Benchmark for Dy9Sb5O5 (P4/n)

### Volume
| source | value | notes |
|---|---|---|
| expt. | 22.41 Å³/atom | 296 K, diffraction |
| r2SCAN meta-GGA | 22.43 Å³/atom | calculated |